[HSE06] Pb2GeCl6 (R-3m): average electron effective mass = 0.73 m₀
[r2SCAN+D3(BJ)] YHI₂ (P6₃/mmc, hexagonal): calculated E_g^dir = 3.434 eV
[PBEsol] ordered Mg₀.₂Cd₀.₈Se (I4̄, tetragonal): bulk modulus K = 51 GPa
[PBEsol+DMFT] intermetallic Ti₈CoPd₃ (P4/mmm, tetragonal), +3% biaxial strain in the (110) plane: maximum dynamically screened moment of a d shell in the paramagnetic state = 0.372 μB, maximum instantaneous local moment of a d shell = 1.669 μB, mass enhancement factor = 1.270
[r2SCAN] Cd₅OTe₄ (I4̄m2, tetragonal), -3.6% uniaxial strain along [001]: atomic volume = 29.8 Å^3/atom
[r2SCAN0] potassium copper carbide (KCuC₂) (P4/mmm, tetragonal): absorption edge at α = 10 μm⁻¹ = 4.073 eV, R at 589 nm = 9.337 %, real part of the complex refractive index at 589 nm = 1.880, extinction coefficient κ (λ = 589 nm) = 0.000, real part of the complex refractive index at 193 nm = 1.395, extinction coefficient κ (λ = 193 nm) = 1.055
[PBEsol] magnesium zinc oxide (MgZn₂O₃) (I4̄m2, tetragonal), +2% biaxial strain in the (110) plane: minimum optical phonon frequency ω_min at the Γ point (imaginary modes negative) = 114.3 cm^-1
[HSE06] CdSbS₂Cl (C2/m, monoclinic): formation energy = -0.66 eV atom⁻¹
[PBEsol] intermetallic CrFe₅Al₄ (P4/mmm, tetragonal): cell parameter a = 2.811 angstrom, c lattice constant = 14.26 angstrom, density ρ = 6.472 g/cm^3, average nearest-neighbour interatomic distance = 2.427 angstrom, shortest Al–X distance (X in the first shell) = 2.437 angstrom, largest Al–ligand distance in the first coordination shell = 2.850 angstrom
[HSE06] tetragonal strontium stannate (I4/mcm, tetragonal), +3% biaxial strain in the (001) plane, other dimensions held: calculated E_g = 2.74 eV; vs experimental value: unstrained SrSnO3 (perovskite, Pnma): optical gap 4.06 eV
[PBEsol] intermetallic Ti₅Au (C2/m, monoclinic): formation energy = -0.17 eV atom⁻¹
[HISS+SOC] hafnium germanide (Hf₂Ge) (I4/mcm, tetragonal), -1.6% biaxial strain in the (110) plane: calculated E_g = 0.00 eV; vs experimental value: unstrained Hf2Ge (I4/mcm): band gap 0 eV (metallic, no gap)
[BEEF-vdW] intermetallic Mg₃Cu₂In₂ (R3̄m, rhombohedral): DOS near E_F (about ±0.2 eV) = 0.307 states/eV per atom
[PBEsol] Zr6GeSb2 (P-62c): calculated E_g = 0.00 eV
[PBEsol] intermetallic RhNi₄ (I4/mmm, tetragonal), -2% biaxial strain in the (001) plane: cell parameter a = 2.483 angstrom, c lattice constant = 17.79 angstrom, density ρ = 10.23 g/cm^3, average nearest-neighbour interatomic distance = 2.456 angstrom, shortest Ni–X distance (X in the first shell) = 2.442 angstrom, largest Ni–ligand distance in the first coordination shell = 2.572 angstrom
[r2SCAN] ordered Cs₀.₅Na₀.₅CdSb (P3̄m1, trigonal): atomic volume = 32.8 Å^3/atom
[HSE06] lead cadmium selenide (PbCd₄Se₅) (Imm2, orthorhombic): density ρ = 5.642 g/cm^3, average nearest-neighbour interatomic distance = 2.688 angstrom, cell parameter a = 4.381 angstrom, cell length b = 22.65 angstrom, c lattice constant = 6.239 angstrom, mean distance d_avg of the 4 nearest atoms from the Se site = 2.726 angstrom
[LDA] ordered In₀.₂Ga₀.₈As₀.₆Sb₀.₄ (Imm2, orthorhombic) (remark: doubtful: it includes the strain energy of another functional's geometry): formation energy = -0.19 eV atom⁻¹
[r2SCAN+D3(BJ)-ATM] C6H14N2 (P21/c), +2.25% biaxial strain in the (001) plane, other dimensions held: hole effective mass m_h* harmonically averaged over directions = 2.455 m₀
[SevenNet-0 (machine-learned potential)] intermetallic Fe₃Pt₂PdNi₆ (Pmm2, orthorhombic), at 7.5 GPa: atomic volume = 11.7 Å^3/atom
[r2SCAN] platinum nickel silicide (PtNi₇Si₈) (Cm, monoclinic): formation energy = -0.50 eV atom⁻¹
[PET-OMat-S (machine-learned potential)] barium chromium niobium oxide (Ba₂CrNbO₆) (Fm3̄m, cubic), +1.6% uniaxial strain along [111] (remark: not the ground state): energy relative to the unstrained structure = 2.575 meV atom⁻¹, uniaxial stress (+ tensile, − compressive) = 3.754 GPa
[PBEsol] Ga6AlN3As4 (Imm2): atomic volume = 17.2 Å^3/atom
[HISS] barium silver aluminum selenide (BaAg₂AlSe₄) (I4̄2m, tetragonal): atomic volume = 26.0 Å^3/atom
[rVV10] Zr₂HfS₂Se₄ (P3m1, trigonal), +1.5% biaxial strain in the (0001) plane: calculated E_g = 0.51 eV
[DSH] AsS₂ (C2/m, monoclinic), +1% uniaxial strain along [010]: calculated E_g = 1.57 eV
[vdW-DF-C09] CaPtO3 (P63/mmc) (remark: doubtful: it includes the strain energy of another functional's geometry): formation energy = -1.60 eV atom⁻¹
[LDA] W2MoSe6 (P-6m2), at 2 GPa: calculated E_g = 0.82 eV
[EAM (force field)] intermetallic FePtPdCu (I4̄m2, tetragonal): C44 = 88.09 GPa, Poisson's ratio (Voigt–Reuss–Hill average) = 0.375, v_L (polycrystal) = 4.288 km/s, transverse wave speed c_T in a polycrystalline solid = 1.918 km/s, Debye temperature from elastic wave velocities = 274.2 K
[r2SCAN+SOC] platinum cobalt nickel silicide (PtCoNi₂Si₈) (R3̄m, rhombohedral), at 6 GPa: DOS near E_F (about ±0.4 eV) = 0.172 states/eV per atom
[HSE03] LaYFe₂CSi₂ (Cm, monoclinic), -2.4% uniaxial strain along [010]: calculated E_g = 0.00 eV
[r2SCAN] UNI, two-dimensional (2D) nanosheet (remark: doubtful): WF = 4.47 eV